First-principles data

With vdW-DF3-opt2, we obtain for InScAl₆N₈ (P3m1) a reciprocal of the direction-averaged inverse hole effective mass of 0.833 m_0.

With PET-MAD-S 1.6 (machine-learned potential), we obtain for SnGe5N8 (F-43m) (+1.6% biaxial strain in the (001) plane) an elastic strain energy of 5.258 meV atom⁻¹ and an average in-plane stress (tensile positive) of 4.956 GPa.

With HSE06+D3, we obtain for Li₂H₆PtO₆ (P3̄) ((0001)-plane biaxial strain: -0.75%) an atomic volume of 7 Å³ per atom.

With r2SCAN, we obtain for NH4At (Imm2) (+2% biaxial strain in the (001) plane, other dimensions held) an elastic strain energy of 1.008 meV atom⁻¹ and an average in-plane stress (tensile positive) of 0.449 GPa.

With LDA, we obtain for alpha-Mg₂C₃ ((001)-plane biaxial strain: -1.2%) an elastic strain energy of 2.244 meV atom⁻¹ and an average in-plane stress (tensile positive) of -2.461 GPa.

Calculations on V₅Mo₂ (I4/mmm) with HSE06 yield a calculated bandgap energy of 0.0 eV.

Calculations on La₂Pd₂GeAs (P6̄m2) with BEEF-vdW yield an E_form of -1.1 eV atom⁻¹.

With r2SCAN, we obtain for BaSrTe₂ (P4/mmm) (3 GPa) an atomic volume of 38 Å³ per atom.

Calculations on GaPSe4 (P-42c) (at 1.5 GPa) with rVV10 yield an atomic volume of 27 Å³ per atom.

Calculations on HfScInAl (I4/mmm) with HSE06 yield an E_form of -0.4 eV atom⁻¹.

With MS0, we obtain for Ga3BP4 (P-4m2) an E_form of -0.3 eV atom⁻¹.

With rVV10, we obtain for Ta₂Sn₂S₇Se (P3m1) an atomic volume of 22 Å³ per atom.

Calculations on ScNi₅ (F4̄3m) ((111)-plane biaxial strain: +0.8%) with r2SCAN yield a DOS within ~0.2 eV of EF of 1.323 states/eV per atom, an elastic strain energy of 1.634 meV atom⁻¹ and an average in-plane stress (tensile positive) of 2.576 GPa.

With PBEsol+DMFT, we obtain for LiPd2Sn (Fm-3m) (on the lattice of ZrPd2Sn) a calculated bandgap energy of 0.0 eV.

Calculations on Ga₂AlNAs₂ (P3m1) with r²SCAN+SOC yield an atomic volume of 19 Å³ per atom.

With HSE06, we obtain for MgYZn₂Pb (I4̄m2) an atomic volume of 22 Å³ per atom.

Calculations on InGa₃TeSe₃ (Cm) with r²SCAN+D3(BJ) yield an effective mass of electrons of 0.15 m_0.

With PBEsol, we obtain for NbCoGa₂ (P4/mmm) a minimum optical phonon frequency ω_min at the Γ point (imaginary modes negative) of 122.5 cm-1.

With optB88-vdW, we obtain for RbBa₂TlI₆ (R3) an E_form of -1.8 eV atom⁻¹.

Calculations on NaLi₃B₂F₁₀ (C2/m) ((001) in-plane biaxial strain of +1%, no out-of-plane cell relaxation) with LDA yield a calculated direct band gap of 7.082 eV.

With r2SCAN, we obtain for Cr2MoVN4 (P3m1) (+0.8% biaxial strain in the (0001) plane) a DOS within ~0.2 eV of EF of 0.523 states/eV per atom, an elastic strain energy of 2.436 meV atom⁻¹ and an average in-plane stress (tensile positive) of 5.582 GPa.

In experiments on CuSbS2 (Pnma), the volume is 20.69 Å³/atom (diffraction). Calculations on chalcostibite CuSbS2 (Pnma) with PET-MAD-S 1.6 (machine-learned potential) yield an atomic volume of 21 Å³ per atom.

Calculations on Al₂S₃ (C2/m) ((001)-plane biaxial strain: -1%) with rVV10 yield a minimum optical phonon frequency ω_min at the Γ point (imaginary modes negative) of 62.02 cm-1.

Experimentally, unstrained ZrC (Fm-3m) has a zone-centre TO phonon of 13 THz, or 434 cm⁻¹ (zone-centre optical mode, TO and LO not distinguished). Calculations on rock-salt ZrC (Fm3̄m) (-2% [111] uniaxial strain) with SG4 (remark: without LO-TO splitting) yield a highest Γ-point phonon frequency of 462 cm-1.